Calculated properties

crystal	space group	case	functional	remark	result	expt.
(010)-oriented Ti2SiGe surface	No. 11	9.1 Å slab	r²SCAN	-	electron work function 3.97 eV	-
MoWO6	No. 99	N_{O} center (next to 1 W), with 16.7% nitrogen	GGA-PBE	-	total magnetic moment per cell 1 Bohr magnetons; largest local spin magnetic moment μ_spin 0.439 Bohr magnetons	-
Ga6Se3Te2S	-	two-dimensional structure	GGA-PBEsol	doubtful: the cell and its end members may not have kept one structure	mixing energy relative to isostructural Ga2SeS and Ga2SeTe sheets -9.251 meV atom⁻¹	-
AlGaN2	No. 160	Pb_{Ga} center, 1-in-7 replacement	PBEsol+D3(BJ)	-	total magnetic moment per cell 0.926 Bohr magnetons; largest local spin magnetic moment μ_spin 0.121 Bohr magnetons	-
(001)-oriented theta-alumina surface	-	16.4 Å slab	PBE+D3(BJ)	doubtful: it includes the strain energy of another functional's geometry	γ_surf 1.93 J m⁻²	Al2O3 (phase not stated): mean surface energy 0.905 J/m² (face)
Hf4S3Te3Se2	-	sheet	GGA-PBEsol	-	calculated E_gap 0.00 eV	-
Cu3Ni2	No. 166	-	GGA-PBE	-	average DOS within approximately ±0.2 eV of the Fermi level 0.718 states/eV per atom	-
Sc2TaNbRu4Si4	Pm	-	PET-OMat-S (machine-learned potential)	-	modulus of rigidity (Hill average) 80.68 GPa; Hill-averaged Young's modulus 212.0 GPa; ω_max(Γ) of the simulation cell 408.8 cm-1; ΔH_mix relative to ScTaRu2Si2 (Pmn21) and ScNbRu2Si2 (Pmn21) -0.615 meV atom⁻¹; νH 0.314; isotropic aggregate VP 6.145 km/s	-
(010)-oriented HgCd2STe2 surface	No. 44	8.9 Å slab	GGA-PBEsol	-	calculated lowest direct bandgap 0.803 eV	-
NbHfS4	-	two-dimensional structure	GGA-PBEsol	doubtful	average DOS within approximately ±0.4 eV of the Fermi level 0.555 states/eV per atom	-
ZrHfSr2O6	No. 87	-	MACE-MPA-0+D3(BJ) (machine-learned potential)	-	min. optical phonon freq. at Γ (imag. as negative) -84.37 cm-1	-
GaAlO3	R3c	(11-20) surface, 4.9 Å film	PBE+D3(BJ)	-	calculated E_gap 2.08 eV	GaAlO3 (alloy, R-3c): band gap 6.45 eV (film, XPS energy-loss onset)
(100)-oriented Cs4PF surface	No. 31	5.7 Å slab	WC	-	conduction band minimum below the vacuum level 0.42 eV	-
(010)-oriented BiSbSeTe2 surface	No. 8	8.5 Å slab	GGA-PBEsol	-	calculated lowest direct bandgap 0.532 eV	-
Ta2HfC3	No. 10	-	PET-OMat-S (machine-learned potential)	-	compression modulus 285 GPa	-
ZrMo2S6	Cm	-	SCAN	-	average DOS within approximately ±0.2 eV of the Fermi level 0.561 states/eV per atom	-